Br3OP [Pmn21, orthorhombic]; r2SCAN+D3(BJ); cell volume per atom: 32.1 Å^3/atom [measured: Br3OP (Pnma): volume = 29.13 Å³/atom (diffraction)]
C2CrMo [P-6m2, hexagonal]; r2SCAN; θ_D^el: 880.0 K
C2LiNiO6 [R-3, rhombohedral]; HSE06 (remark: doubtful: the run may have ended in a false, metastable or unconverged electronic or spin state); computed electronic band gap: 0.00 eV
Al2Cu4MgMn [P4/mmm, tetragonal], constrained to the MgMnCu4Zn2 lattice; PBEsol; reflectivity R(λ = 589 nm): 55.55 %; refractive index at 589 nm: 2.442; absorption index k at 589 nm: 3.182; refractive index at 193 nm: 0.981; absorption index k at 193 nm: 2.062
GaSe4V [Pnc2, orthorhombic]; PBEsol; cell volume per atom: 20.2 Å^3/atom
Rb3K2LiAs2 [R-3m]; WC; computed electronic band gap: 0.46 eV
MoO6TaV2 [R3, rhombohedral], +1.6% (0001) biaxial strain; LDA; mean density of states in a window of roughly ±0.2 eV centred on E_F: 0.645 states/eV per atom; spin polarization P close to the Fermi level: 76.29 %; maximum local spin moment: 1.540 Bohr magnetons
W2Se [C2/m]; OFR2 (remark: doubtful: it includes the strain energy of another functional's geometry); formation energy: 0.09 eV atom⁻¹